* Mg2H2O3 (space group P-3m1, trigonal), -2% [11-20] uniaxial strain: PET-OMAD-S+D3(BJ) (machine-learned potential) volume 8.0 Å³/atom
* Gd3GaO (space group Pm-3m, cubic), -3.6% [001] uniaxial strain: HSE06 (remark: not the ground state) volume 21.6 Å³/atom
* ordered Zr0.5Ti0.5S2 (space group Imma, orthorhombic): PBEsol volume 20.7 Å³/atom
* Al2Te3 (space group Imm2, orthorhombic): r2SCAN volume 32.7 Å³/atom
* Cs2AuCl (space group Cmcm): PBEsol volume 40.0 Å³/atom
* Nb5Fe (space group P4/mmm, tetragonal), +0.8% equibiaxial strain in (001): MACE-MPA-0 (machine-learned potential) volume 17.1 Å³/atom
* Ca2Mg3Pd2 (space group C2/m, monoclinic), -1% equibiaxial strain in (001): r2SCAN volume 22.6 Å³/atom
* MgHg6Te7 (space group R3m, rhombohedral), -1.6% [0001] uniaxial strain: HISS volume 34.2 Å³/atom
* C3Ge2Si (space group P3m1, trigonal): PBEsol+D3(BJ) volume 11.3 Å³/atom
* hexagonal Y2O3 (space group P-3m1, trigonal): rVV10 volume 13.9 Å³/atom [experiment: Y2O3 (Ia-3): volume = 14.87 Å³/atom (diffraction)]
* SnS2 (space group I-42d, tetragonal): PBEsol volume 27.4 Å³/atom
* BaCu2Ga (space group C2/m): PBEsol volume 21.7 Å³/atom